In the lab, unstrained CaPtAs (I41md) shows a band gap of 0 eV (a metal, no gap). According to vdW-DF2, hexagonal CaPtAs (space group P-6m2) (at the lattice parameters of LaPtAs) has a calculated band gap of 0.00 eV.